Computed values

monoclinic ordered Hg<sub>0.8</sub>Zn<sub>0.2</sub>Se (space group Cm), neutral point defect Vac<sub>Se</sub> (site 3 of 5), supercell size: 30 atoms | PBE0 | calculated width of the largest electronic gap close to E<sub>F</sub> 1.167 eV | calculated E<sub>gap</sub> (HOMO-LUMO) 1.167 eV
tetragonal GeO<sub>2</sub>, neutral point defect Li<sub>i</sub>, supercell size: 24 atoms | PBEsol | calculated width of the largest electronic gap close to E<sub>F</sub> 1.757 eV | calculated E<sub>gap</sub> (HOMO-LUMO) 0.000 eV [experiment: undoped GeO2 (rutile, P42/mnm): band gap 4.68 eV (10 K, optical absorption)]
trigonal CsO<sub>7</sub>Pb<sub>2</sub>RbSn<sub>2</sub> (space group P3) | PBEsol | calculated width of the largest electronic gap close to E<sub>F</sub> 2.781 eV | calculated E<sub>gap</sub> (HOMO-LUMO) 2.781 eV
orthorhombic KMgP (potassium magnesium phosphide) (space group Cmme), point defect Ca<sub>K</sub>, biaxially strained by -4.5% in the ordered crystal's own (110) plane, 1 out of 8 | HSE06 | calculated width of the largest electronic gap close to E<sub>F</sub> 2.332 eV | calculated E<sub>gap</sub> (HOMO-LUMO) 0.000 eV
SnSiO4 (space group Cmmm), neutral Sn-on-Si antisite, 24-atom cell | PBE | calculated width of the largest electronic gap close to E<sub>F</sub> 1.483 eV | calculated E<sub>gap</sub> (HOMO-LUMO) 1.483 eV
SSeW, ultrathin sheet | PBE+rVV10L | calculated width of the largest electronic gap close to E<sub>F</sub> 1.759 eV | calculated E<sub>gap</sub> (HOMO-LUMO) 1.759 eV
trigonal MgZn<sub>5</sub>O<sub>6</sub> (magnesium zinc oxide) (space group P3m1) | HSE03 | calculated width of the largest electronic gap close to E<sub>F</sub> 2.494 eV | calculated E<sub>gap</sub> (HOMO-LUMO) 2.494 eV
rhombohedral ZnSnO<sub>3</sub> (zinc tin oxide) (space group R32), neutral point defect Vac<sub>Sn</sub>, supercell size: 40 atoms | WC | calculated width of the largest electronic gap close to E<sub>F</sub> 1.203 eV | calculated E<sub>gap</sub> (HOMO-LUMO) 0.000 eV [experiment: undoped ZnSnO3 (R-3): band gap 3.7 eV (powder, optical absorption)]
In3Al2P2As3 (space group Cm) | LDA | calculated width of the largest electronic gap close to E<sub>F</sub> 0.424 eV | calculated E<sub>gap</sub> (HOMO-LUMO) 0.424 eV
ordered W<sub>0.5</sub>Mo<sub>0.5</sub>O<sub>2</sub>, point defect Ru<sub>Mo</sub> in a sheet, 1/6 substitution | HSE06@PBE (remark: doubtful) | calculated width of the largest electronic gap close to E<sub>F</sub> 1.404 eV
tetragonal Cs<sub>3</sub>NbO<sub>8</sub> (cesium niobium oxide) (space group I-42m) | PBEsol | calculated width of the largest electronic gap close to E<sub>F</sub> 2.869 eV | calculated E<sub>gap</sub> (HOMO-LUMO) 2.869 eV
tetragonal CeO<sub>2</sub> (cerium oxide) (space group I4/mmm), point defect N<sub>O</sub>, +1.6% biaxial strain in the (001) plane, 1/16 doping | HSE06 (remark: doubtful) | calculated width of the largest electronic gap close to E<sub>F</sub> 1.903 eV [experiment: undoped CeO2 (fluorite, Fm-3m): band gap 3.23 eV (diffuse reflectance)]